NdScO3 [Pnma]
functional: revPBE+D3
clamped-ion dielectric permittivity ε(∞): 4.88

orthorhombic C3Cr7
functional: MS2
lattice parameter along the a axis: 4.479 Å
cell length b: 6.920 Å
unit-cell edge length c: 11.932 Å
measured: a = 4.526, b = 7.01, c = 12.142 Å (diffraction, on the paper's own axes)

hexagonal Ga3Ge2Nd3O10S3 [#190]
functional: RPBE
lattice parameter along the a axis: 10.300 Å
unit-cell edge length c: 7.485 Å
measured: a = 10.016, c = 7.337 Å (hexagonal, single crystal)

spinel CuRh2S4 [#227]
functional: r2SCAN0
lattice parameter along the a axis: 9.769 Å
measured: a = 9.72 Å (spinel)

zinc-blende BP [#216]
functional: PBE+D3
clamped-ion dielectric permittivity ε(∞): 9.15
measured: electronic permittivity = 7.8 (300 K)

witherite (BaCO3) [Pnma]
functional: DFT (r2SCAN)
theoretical minimum vertical gap between the valence and conduction bands: 4.95 eV

ZrIrSn [P-62c]
functional: vdW-DF-cx
lattice parameter along the a axis: 7.327 Å
unit-cell edge length c: 7.305 Å
measured: a = 7.321, c = 7.322 Å (single crystal, single-crystal X-ray diffraction)

L12 Fe3Pt [#221]
functional: r2SCAN+rVV10
spin magnetic moment of Fe: 3.10 μB
spin magnetic moment of Pt: 0.39 μB
measured: ordered moment = 2.7 μB (for Fe), ordered moment = 0.5 μB (ordered fcc, for Pt)